compound & space group & system & experiment & functional & remark & result \\
\hline
Mg2Zn2Se3Te & Cm & neutral Te vacancy, 32-atom cell & - & AM05 & - & calculated widest gap near the Fermi level 1.661 eV; calculated gap between filled and empty levels 1.661 eV \\
Al$_{2}$CuO$_{4}$ & I4$_{1}$/amd & Fe$_{\mathrm{Al}}$ defect, 1 out of 8 & - & GGA-PBEsol & - & density of states within about 0.4 eV of the Fermi level 0.505 states/eV per atom; spin polarisation near the Fermi level -64.62 %; net spin moment of the cell 4.999 μB; largest spin moment on one atom 1.730 μB \\
ZrHf$_{3}$Se$_{7}$Te & P3m1 & - & - & r2SCAN+D3(BJ) & - & lattice constant a 3.772 Å; lattice constant c 25.15 Å \\
Be$_{2}$NaRb$_{3}$F$_{8}$ & P-3m1 & Li$_{\mathrm{Be}}$ defect, 25% Li doping & - & TASK & - & net spin moment of the cell 1 μB; largest spin moment on one atom 0.233 μB \\
CdNa$_{2}$SiSe$_{4}$ & I-4 & (100) surface plane, 13.4 Å thick film & - & HSEsol & - & calculated band gap 2.8 eV \\
SnTiSe$_{2}$Te$_{2}$ & P2/m & sheet, 1 monolayer & - & r2SCAN+rVV10 & doubtful: the k-mesh, or the interpolation on it, may be too coarse & density of states within about 0.2 eV of the Fermi level 0.253 states/eV per atom \\
Ga$_{2}$SrB$_{2}$O$_{7}$ & Cmcm & neutral V$_{\mathrm{Ga}}$ defect, 48-atom supercell, elemental reference states & - & MS1 & doubtful: it includes the strain energy of another functional's geometry & formation energy 9.2 eV \\
TaNi5 & F-43m & neutral Ni-on-Ta antisite, 24-atom cell & - & r²SCAN & doubtful & net spin moment of the cell 6.619 μB; largest spin moment on one atom 0.987 μB \\
Pd5SnP & P4/mmm & Sb substituting for Sn, 1 in 4 & - & r²SCAN & - & density of states within about 0.4 eV of the Fermi level 0.417 states/eV per atom \\
Al$_{3}$Zr$_{2}$Sc & Imma & - & - & PET-OMAD-S (machine-learned potential) & - & bulk modulus 92 GPa \\
In$_{2}$Ga$_{2}$NiLu$_{3}$Ge & Amm2 & - & - & r²SCAN & - & volume 20 Å³/atom \\
Zn$_{2}$SiO$_{4}$ & I-42m & - & Zn2SiO4 (R-3): volume = 12.42 Å³/atom (diffraction) & r²SCAN & - & volume 12 Å³/atom \\